Computed values

At the SevenNet-l3i5 (machine-learned potential) level, tetragonal PbLaAlO4 (#107) shows an average volume per atom of 13.3 A^3/atom.
At the GGA-PBE level, Cu2TlTe2 (I4/mmm) shows an average volume per atom of 25.4 A^3/atom.
At the GFN1-xTB (tight binding) level, wurtzite GaN (+3% (0001) biaxial strain) shows an average volume per atom of 13.6 A^3/atom. In the lab, unstrained GaN (P63mc) shows a volume of 11.52 Å³/atom (diffraction).
According to Stillinger-Weber (force field), orthorhombic ordered Zn0.875Hg0.125Se0.75Te0.25 (#38) has an average volume per atom of 24.9 A^3/atom.
At the GGA-PBEsol level, rhombohedral TiTaCo8Cu2 (#160) (uniaxial strain ε = -1% along [0001]) shows an average volume per atom of 11.4 A^3/atom.
According to GGA-PBE, tetragonal HfNi2 (#139) has an average volume per atom of 14.1 A^3/atom. Experiment gives HfNi2 (Fd-3m) a volume of 13.72 Å³/atom (diffraction).
At the r²SCAN level, hexagonal KZnP (#194) (+1% (0001) biaxial strain) shows an average volume per atom of 24.3 A^3/atom. When unstrained KZnP (P63/mmc) is measured, the volume is 24.48 Å³/atom (diffraction).
At the GGA-PBE level, ZrTi3Si4 (Pm) shows an average volume per atom of 15.7 A^3/atom.